formula	symmetry	case	experiment	method	remark	result
InAuBa2Cl8	P4mm	-	-	DFT-PBE	-	density of states N(E) averaged over approximately EF ± 0.4 eV 0.118 states/eV per atom
Bi2Co2NbSc	R3m	-	-	DFT-PBEsol	doubtful: it includes the strain energy of another functional's geometry	formation energy per atom -0.35 eV atom⁻¹
ZrSiC2	Pm	-	-	PET-OMat-S (machine-learned potential)	-	shear modulus (VRH average) 125.4 GPa; Young's modulus E in the Hill approximation 304.1 GPa
PdCo	Pm-3m	-	PdCo (alloy, Fm-3m): saturation moment per atom = 1.165 μB (magnetic induction)	DFT (LDA)	-	magnetic moment per atom 1.09 μ_B/atom
iron	I4/mmm	-2% biaxial strain in the (100) plane	unstrained Fe (Im-3m): volume = 11.70 Å³/atom (8 K, diffraction)	DFT-PBE	-	volume 10.4 A^3/atom
LiC	Immm	-1.5% biaxial strain in the (100) plane	-	DFT-PBE	-	largest Li–ligand distance in the first coordination shell 2.535 Å; perpendicular strain ε⊥ along the (100) normal 0.492 %
HfMoSe3Te	P3m1	-	-	r2SCAN+rVV10	-	cell length a 3.511 Å; unit-cell parameter c 13.44 Å; mass per unit volume 7.396 g/cm³; mean nearest-neighbor separation 2.639 Å; shortest Te–neighbor distance in the first coordination shell 2.875 Å; largest Te–ligand distance in the first coordination shell 2.875 Å
indium monotelluride	R3m	-	-	PBE+D3(BJ)	-	shear modulus (VRH average) 13.52 GPa; Young's modulus E in the Hill approximation 34.08 GPa; C11 51.45 GPa; C12 16.27 GPa; C13 12.76 GPa
Cd6ZnS7	I-4m2	-	-	DFT (LDA)	-	cell length a 4.023 Å; unit-cell parameter c 40.16 Å; mass per unit volume 4.926 g/cm³; mean nearest-neighbor separation 2.460 Å; shortest Cd–neighbor distance in the first coordination shell 2.494 Å; largest Cd–ligand distance in the first coordination shell 2.497 Å
Al2YBN4	Pm	-	-	SevenNet-0 (machine-learned potential)	-	volume 12.3 A^3/atom
manganese selenide	R-3m	+2% biaxial strain in the (0001) plane, other dimensions held	-	DFT-PBE	-	maximum atom-resolved spin moment 4.098 Bohr magnetons; elastic strain energy 6.361 meV atom⁻¹; half-trace of the in-plane stress tensor (compression negative) 2.944 GPa
ordered Mg0.75Cd0.25O	Pm-3m	-1% biaxial strain in the (001) plane	-	PET-OMat-S (machine-learned potential)	-	elastic strain energy 1.736 meV atom⁻¹; half-trace of the in-plane stress tensor (compression negative) -2.590 GPa
AgBiO2	R-3m	+1.5% biaxial strain in the (0001) plane	-	DFT-PBE	-	cell length a 3.753 Å; unit-cell parameter c 18.97 Å; mass per unit volume 7.509 g/cm³; mean nearest-neighbor separation 2.159 Å; shortest Bi–neighbor distance in the first coordination shell 2.427 Å; largest Bi–ligand distance in the first coordination shell 2.427 Å
rutile titanium dioxide	P4_2/mnm	-	band gap = 3.0 eV (rutile, bulk)	GW (G0W0@PBE)	-	calculated band gap 3.09 eV
PdCuNa4F8	P-1	+0.8% biaxial strain in the (100) plane	-	DFT-r2SCAN	-	magnetic moment per atom 0.07 μ_B/atom
CoCuInAl	P4mm	-	-	DFT (LDA)	-	magnetic moment per atom 0.08 μ_B/atom
Cs2Au4CdS4	Ibam	-	-	DFT-PBE	-	formation energy per atom -0.61 eV atom⁻¹
Bi2Cd2AuAg	R3m	-1% biaxial strain in the (0001) plane	-	DFT-PBE	-	perpendicular strain ε⊥ along the (0001) normal 1.381 %
PtNa2C2	P-3m1	-	-	DFT-PBE	-	effective mass of electrons 0.14 m0
W5MoN6	Imm2	+3% biaxial strain in the (001) plane	-	PET-OMAD-S (machine-learned potential)	-	elastic strain energy 33.26 meV atom⁻¹; half-trace of the in-plane stress tensor (compression negative) 18.07 GPa
CuNi	P-6m2	-	-	DFT-PBEsol	-	c-axis resistivity–mean free path product 10.57 10⁻¹⁶ Ω m²
Sc5InN6	Cm	-	-	DFT-r2SCAN	-	mass per unit volume 4.280 g/cm³; mean nearest-neighbor separation 2.148 Å; cell length a 11.16 Å; unit cell dimension b 3.728 Å; unit-cell parameter c 7.902 Å; conventional-cell β 90.28 °
Ni3Sn2Sb2	Cm	-0.8% biaxial strain in the (001) plane	-	DFT-PBE	-	density of states N(E) averaged over approximately EF ± 0.2 eV 0.408 states/eV per atom
Nb4TaZrN6	P3m1	-0.75% biaxial strain in the (0001) plane	-	DFT-PBEsol	-	density of states N(E) averaged over approximately EF ± 0.4 eV 0.240 states/eV per atom; elastic strain energy 2.912 meV atom⁻¹; half-trace of the in-plane stress tensor (compression negative) -5.622 GPa
ordered GeS0.5Se0.5	-	sheet	-	WC	-	conduction band minimum below the vacuum level 3.43 eV
Si3CSn2	P3m1	+4.5% biaxial strain in the (0001) plane, other dimensions held	-	SCAN	-	elastic strain energy 48.08 meV atom⁻¹; half-trace of the in-plane stress tensor (compression negative) 7.443 GPa
zinc-blende cadmium selenide	F-43m	+1% uniaxial strain along [110]	unstrained CdSe (zincblende, F-43m): band gap = 1.67 eV	GW (G0W0@PBEsol)	-	calculated band gap 1.27 eV
WTiLi2O6	P4/m	on the lattice of Li2SnWO6	-	AM05	doubtful	harmonic mean of the directional hole effective masses 1.821 m0
zinc germanium nitride	P-6m2	-	-	vdW-DF-cx	-	density of states N(E) averaged over approximately EF ± 0.2 eV 0.396 states/eV per atom
lead titanate	Pm-3m	at 5 GPa	-	LDA (VWN)	doubtful	effective mass of electrons 0.60 m0
Ag2BaS2	P-3m1	-3% biaxial strain in the (10-10) plane	-	HSE06@PBE	-	calculated band gap 2.00 eV
SrPbZrSnO6	I-4	-	-	DFT-r2SCAN	-	calculated Eg^dir 3.810 eV